crystal; symmetry; case; theory; cell volume per atom [Å3/atom]; experiment
Sr2Nb2O7; Cmc21; -1% uniaxial strain along [100]; r2SCAN meta-GGA; 13.9; unstrained Sr2Nb2O7 (Cmc21): volume 13.58 Å³/atom (diffraction)
Mg2Hg3S2Te3; #160; -; r2SCAN meta-GGA; 30.6; -
Al5N2PAs2; #160; R3m-type order, 10% pairs of dissimilar atoms; r2SCAN meta-GGA; 17.0; -
Ba2SrZn3In9; #42; -; PET-MAD-S 1.6 (machine-learned potential); 26.9; -
In7GaAs4Bi4; Pm; +1% uniaxial strain along [010]; DFT (PBEsol); 32.2; -
Cd2LaNi; Cmcm; +1.5% uniaxial strain along [010]; DFT (PBEsol); 21.0; -
C16H15; #2; P = 1.5 GPa; r2SCAN+D3(BJ); 7.8; -
BeHg3S4; P-43m; at 1 GPa; PET-OMat-S (machine-learned potential); 22.8; -
Mn3Fe4Co; P2/m; at 20 GPa; MACE-MPA-0 (machine-learned potential); 10.0; -
carbon tetrachloride; #121; -; PET-OMAD-S+D3(BJ) (machine-learned potential); 23.8; -
Cu3In4Sn; #99; -; DFT (PBEsol); 19.1; -
LiNi5; #189; -; DFT (PBEsol); 10.4; -
ZrNiGe4; #123; -; r2SCAN meta-GGA; 17.7; -
NbAlMo6; #123; -; r2SCAN meta-GGA; 15.8; -
PbHgTe2; C2/m; -0.8% biaxial strain in the (010) plane; DFT (PBEsol); 29.9; -
YGe2; #141; +2% (001) biaxial strain; HSE06 hybrid DFT; 22.3; -